Calculated properties

Mn3Co4Al (I4/mmm), (112) surface | r2SCAN meta-GGA | work function: 4.1 eV
CdZn2O3 (Cmc21) | r2SCAN meta-GGA | volume: 13 Å³ per atom
InSnS3 (P-31m), (21-30) surface | r2SCAN+rVV10 | surface energy: 0.3 J/m²
monoclinic HgCd$_2$O$_3$ (mercury cadmium oxide) (#12) | r2SCAN meta-GGA | magnetic moment: 0.0 μB per atom
Y5Ge4 (Cmce) | r2SCAN meta-GGA | volume: 24 Å³ per atom; vs lab value: Y5Ge4 (Pnma): volume 24.04 Å³/atom (298 K, diffraction)
monoclinic SrLaMgRuO6 (#7) | r2SCAN meta-GGA (remark: without LO-TO splitting) | highest zone-center phonon: 738 cm⁻¹
Pt4B3 (C2/c), (10-1) surface | r2SCAN meta-GGA | surface energy: 0.9 J/m²
tetragonal HgBeS$_2$ (mercury beryllium sulfide) (#122), bands: hse06, direction: fastest, kelvin: 300, field: 100, length: 50, alpha: 0.34 | ensemble Monte Carlo (on r2SCAN's valleys corrected by HSE06, with an input set by hand) (remark: with an input chosen by hand) | maximum drift velocity of electrons: 1.59 10⁷ cm/s | field at which electrons reach 90% of their maximum velocity: 66 kV/cm | field at the electrons' peak velocity: 86 kV/cm | fall of the electrons' velocity between the field of its maximum and twice that field: 35 % | drift velocity of electrons at 100 kV/cm: 1.54 10⁷ cm/s | mean energy of electrons at 100 kV/cm: 0.416 eV
MnZrO3 (R3c), gap: own, wavelength: 370, thickness: 500 | r2SCAN with independent particles and r2SCAN's gap, at long wavelengths | long-wave refractive index by independent particles: 2.22 | long-wave birefringence by independent particles: 0.060
orthorhombic LiFeF$_3$ (lithium iron fluoride) (#36) | r2SCAN+U | volume: 11 Å³ per atom
GeVO(PO4) (P-1) | Boltzmann equation in r2SCAN+U | share of the lattice thermal conductivity that is tunnelling between modes at 300 K by the Boltzmann equation in r2SCAN+U: 8.61 % | mean width of the phonons, as a share of their frequency, in r2SCAN+U at 300 K: 2.3 %
monoclinic Al$_4$SiO$_8$ (#12) | r2SCAN meta-GGA | lattice thermal conductivity in its best direction at 300 K by the Boltzmann equation in r2SCAN: 41.48 W/(m K)
tetragonal CoSi$_4$ (cobalt silicide) (#139) | r2SCAN meta-GGA | magnetic moment: 0.0 μB per atom
Pt5ZnGe (P4/mmm) | r2SCAN meta-GGA | formation energy: -0.4 eV per atom
monoclinic Sc$_6$CN$_2$ (#12) | r2SCAN meta-GGA | density: 3.47 g/cm³ | energy above competing phases: 22 meV/atom | cohesive energy: 5.74 eV/atom | states at Fermi level: 0.54 per eV per atom
PbCu3Mg3Cd2V6O24 (P1) | r2SCAN+U | highest vibration at Γ, without the longitudinal shift: 912 cm⁻¹ | share of the strongest infrared line in the strength of all: 13 % | strength of the strongest infrared line: 4127 km/mol per formula unit | strength per volume of all the infrared lines: 63.96 km/mol per Å³ | frequency of the strongest infrared line: 747 cm⁻¹
tetragonal Mn-Rh compound Mn$_8$Rh (#139) | r2SCAN meta-GGA | largest atomic moment: 3.83 μB | magnetisation: 0.00 T | size of the spin polarisation at Fermi level: 0.00 % | lead of parallel spins over the best other order: -251 meV per magnetic atom
α-copper(II) orthovanadate (#2) | r2SCAN+U with the gap of HSE06, with independent particles | film's extinction coefficient k at 248 nm: 0.54 | film's refractive index n at 248 nm: 2.54
orthorhombic Nd-Au-In compound Nd$_{11}$Au$_4$In$_9$(1 1 0) slab (#65) | r2SCAN meta-GGA | surface energy: 0.9 J/m²
hexagonal Fe-Ga-Al compound FeGa$_2$Al$_6$ (#189) | r2SCAN, for the best-conducting or the mean polarisation (remark: above a zero of ε1 at 1.26 eV that is too damped to count) | energy of the lowest plasmon for the best-conducting or the mean polarisation: 16.36 eV
hexagonal LiC$_6$ (lithium carbide) (#191) | r2SCAN meta-GGA | magnetic moment: 0.0 μB per atom
monoclinic Zn$_2$CoTa$_2$O$_8$ (zinc cobalt tantalum oxide) (#15) | r2SCAN meta-GGA | volume: 12 Å³ per atom
monoclinic Sr$_5$Ti$_2$N$_6$ (strontium titanium nitride) (#15) | HSE06+D3 | computed band gap: 2.8 eV
trigonal Ti$_6$ON (#163) | r2SCAN meta-GGA | formation energy: -1.3 eV per atom